{"formula": "wurtzite ZnS", "sg": "P63mc", "case": "Zr substituting for Zn, 1 in 18", "xc": "r2SCAN meta-GGA", "lattice constant a [Å]": 3.837, "lattice parameter c [Å]": 6.268, "avg. dopant–NN distance (4 neighbors) [Å]": 2.534, "relative variation of the volume per atom [%]": 2.000}
{"formula": "CaAl2B2O7", "sg": "R-3c", "xc": "GGA-PBEsol", "m_e* [m₀]": 0.54}
{"formula": "2H-WS2", "sg": "P6_3/mmc, No. 194", "case": "sheet, 2-layer slab", "xc": "HSE06@PBE", "CBM depth below vacuum [eV]": 3.54, "observed": "WS2 (R3m): electron affinity 3.62 eV (film, 1 layer, inverse photoemission with UPS)"}
{"formula": "Sb4 Te3", "sg": "R-3m, No. 166", "xc": "HSE06 hybrid DFT", "calculated occupied-unoccupied gap [eV]": 0.112}
{"formula": "Ga2 Ge1 Sr2", "sg": "C2/m, No. 12", "case": "neutral krypton interstitial (Kr_i), 30 atoms per supercell", "xc": "HSE12s", "density of states within about 0.4 eV of the Fermi energy [states/eV per atom]": 0.317}
{"formula": "Ag2 Cl3 Na1(110) slab", "sg": "I4/mmm, No. 139", "case": "11.0-Å-thick slab", "xc": "HSE06 hybrid DFT", "CBM depth below vacuum [eV]": 3.24}
{"formula": "K2NaNbSe4", "case": "(100) film, about 12 Å thick (on the ordered crystal's own axes), with Te for the outermost Se", "xc": "DFT-LDA", "CBM depth below vacuum [eV]": 4.49}
{"formula": "Al1 Cu2 Y3(110) slab", "sg": "P4/mmm, No. 123", "case": "4.9-Å-thick slab", "xc": "HSE06 hybrid DFT", "calculated VBM–CBM gap [eV]": 0.00}
{"formula": "Be2Hg2STe3", "sg": "Pmm2", "xc": "r2SCAN meta-GGA", "lattice constant a [Å]": 4.105, "cell length b [Å]": 4.176, "lattice parameter c [Å]": 12.23}
{"formula": "L12 Ni3Si", "case": "lithium-for-nickel substitution (LiNi), 1/24 substitution", "xc": "r2SCAN meta-GGA", "density of states within about 0.4 eV of the Fermi energy [states/eV per atom]": 0.511}
{"formula": "Ge3 Hf4 Mo1(101) slab", "sg": "I4/mcm, No. 140", "case": "4.7-Å-thick slab", "xc": "HSE06 hybrid DFT", "vacuum work function [eV]": 3.88}
{"formula": "Li4TeO5", "sg": "P-1", "case": "F substituting for O (site 5 of 5), 1 in 20", "xc": "PBEsol+D3(BJ)", "total spin magnetic moment of the cell [Bohr magnetons]": 0.998, "highest spin moment of any atom [Bohr magnetons]": 0.225}
{"formula": "Ni2 Pd1", "sg": "P-3m1, No. 164", "xc": "PET-OMat-S (machine-learned potential)", "remark": "without LO-TO splitting", "maximum zone-center phonon frequency (no LO-TO splitting) [cm^-1]": 282}
{"formula": "Cu1 Sb2 U1", "sg": "P4/nmm, No. 129", "xc": "rMS-RPBEl", "magnetic moment [Bohr magnetons per atom]": 0.60}
{"formula": "Co1 Si3 Zr1(100) slab", "sg": "Cmmm, No. 65", "case": "5.7-Å-thick slab", "xc": "r2SCAN meta-GGA", "density of states within about 0.2 eV of the Fermi energy [states/eV per atom]": 0.722}
{"formula": "La3 O6 Sc2 Y1", "sg": "C2/m, No. 12", "xc": "r2SCAN meta-GGA", "cell volume per atom [Å^3/atom]": 20.0}
{"formula": "Mn2 Si1 W1", "sg": "Cmmm, No. 65", "xc": "HSE06 hybrid DFT", "polycrystalline shear modulus in the Voigt-Reuss-Hill approximation [GPa]": 186.4, "E_Hill [GPa]": 462.9, "stiffness matrix element C11 [GPa]": 521.0, "stiffness matrix element C12 [GPa]": 197.3, "stiffness matrix element C13 [GPa]": 168.5, "stiffness matrix element C33 [GPa]": 577.7}
{"formula": "Al6 Ca1 Cu4 Sr1", "sg": "P6/mmm, No. 191", "xc": "GGA-PBEsol", "calculated VBM–CBM gap [eV]": 0.00}
{"formula": "Cr2TiHf2N5", "sg": "R-3m", "case": "neutral Hf-on-Ti antisite, 40-atom cell", "xc": "GGA-PBEsol", "density of states within about 0.4 eV of the Fermi energy [states/eV per atom]": 0.422, "spin polarization around the Fermi energy [%]": 17.00, "total spin magnetic moment of the cell [Bohr magnetons]": 19.2, "highest spin moment of any atom [Bohr magnetons]": 2.117}
{"formula": "AgSbSeS2", "sg": "Cm", "xc": "r²SCAN+D3(BJ)", "remark": "doubtful: it includes the strain energy of another functional's geometry", "enthalpy of formation [eV per atom]": -0.16}
{"formula": "Co1 Rh1", "case": "(110) film, thickness ≈ 9 Å, indexed as {100} in the underlying cubic cell, Nb substituted for the outermost Co", "xc": "HSE06 hybrid DFT", "density of states within about 0.2 eV of the Fermi energy [states/eV per atom]": 0.478, "spin polarization around the Fermi energy [%]": -5.60, "highest spin moment of any atom [Bohr magnetons]": 2.290}
{"formula": "GaAl2P3", "sg": "C2221", "case": "(110) surface, 5.2 Å film", "xc": "HISS", "CBM depth below vacuum [eV]": 3.86}
{"formula": "NaAg3HfS4", "sg": "P-43m", "xc": "DFT-LDA", "calculated largest eigenvalue gap in the neighborhood of the Fermi level [eV]": 1.119, "calculated occupied-unoccupied gap [eV]": 1.119}
{"formula": "Mo3 Se8 Ta1", "sg": "Pm, No. 6", "xc": "r²SCAN-L", "remark": "doubtful: it includes the strain energy of another functional's geometry", "enthalpy of formation [eV per atom]": -0.75}